DFT results

Ti4Co7Ge6 in Im-3m, Sn_Ge, 1 of 12 replaced by HSE (remark: doubtful: it includes the strain energy of another functional's geometry) → substitutional energy 1.25 eV
PbSnSSe in Cm by HISS → calculated bandgap 1.47 eV
Pb2Sn2SeTe3 in C2/m, (100) slab, slab thickness = 7.3 Å by r²SCAN+rVV10+SOC (remark: doubtful: it includes the strain energy of another functional's geometry) → surface energy γ 0.65 J/m2
Hf2PdNi3Al2 in P3m1 by MS-B86bl (remark: doubtful: it includes the strain energy of another functional's geometry) → heat of formation -0.71 eV/atom
PtNi3Zn4 in Pmmm, V_Ni^{0} (next to 2 Ni, 2 Pt and 8 Zn), 32-atom cell, chemical potentials of the pure elements by r²SCAN → E_f 0.93 eV
InGa5PSb5 in P3m1, Si_Ga (site 1 of 5), 1 of 20 replaced by r²SCAN → substitutional energy 1.33 eV
B-tantalum(V) oxide by revPBE0 → calculated largest energy gap near the Fermi level 5.531 eV, calculated HOMO-LUMO energy gap ΔE_HL 5.531 eV [observed: Ta2O5 (phase not stated): band gap 4.0 eV]
AgCu7, (100)-cut slab, around 7 angstroms thick, outermost silver swapped out for titanium by GGA-PBEsol → WF 4.53 eV
PbCd5S6 in Pm, V_Cd^{0} (site 3 of 5), 24-atom cell, chemical potentials of the pure elements by r²SCAN+SOC (remark: doubtful: it includes the strain energy of another functional's geometry) → E_f 3.53 eV
GaAl2N3 in P4/nmm, P_N (next to 5 Al and 1 Ga), 1 of 24 replaced by GGA-PBEsol → calculated largest energy gap near the Fermi level 1.192 eV, calculated HOMO-LUMO energy gap ΔE_HL 1.192 eV [observed: GaAl2N3 (alloy, P63mc): band gap 4.87 eV (film, optical transmittance and reflectance)]
MoSSe in Pnnm, Cl_Se, 1 of 8 replaced by r²SCAN+D3(BJ) → unit cell dimension a 5.582 angstrom, b-axis length 12.69 angstrom, lattice constant c 3.235 angstrom, mean dopant-site bond length (CN = 3) 2.533 angstrom, relative variation of the volume per atom -0.520 %
Nb2CSe2 in P-3m1, two-dimensional structure, thickness of 2 layers by rVV10 → DOS within ~0.2 eV of E_F 0.209 states/eV per atom
ordered CdS0.25Te0.75 in P-43m by r²SCAN → heat of formation -0.59 eV/atom
ordered PtSe1.5Te0.5 in Pm, two-dimensional structure, 1-layer by HSE12s (remark: doubtful: this k-mesh is coarse for a metal) → ionization energy 5.42 eV
pyrite-type magnesium dioxide, As_Mg, 1 of 16 replaced by HSE → net μ_spin per cell 1 Bohr magnetons
UAsS in P4/nmm, (100) slab, slab thickness = 9.5 Å by GGA-PBEsol → WF 3.73 eV